DFT results

## monoclinic CoNiGeSi (P21/m, no. 11)
DFT (PBE) results
calculated band gap: 0.00 eV

## Li3As (Fm-3m)
PBE+D3 results
calculated band gap: 1.22 eV

## trigonal Al2GaP2As (P3m1, no. 156), -1.5% biaxial strain in the (10-10) plane
GW (G₀W₀@PBE) results
calculated band gap: 1.52 eV

## 1T-tin(IV) selenide (P-3m1, no. 164), +3.6% shear strain between [1-100] and [0001]
HSE06@PBE results
calculated band gap: 1.21 eV
experimental value: unstrained SnSe2 (P-3m1): band gap 1.31 eV (indirect absorption edge at 5-300 K)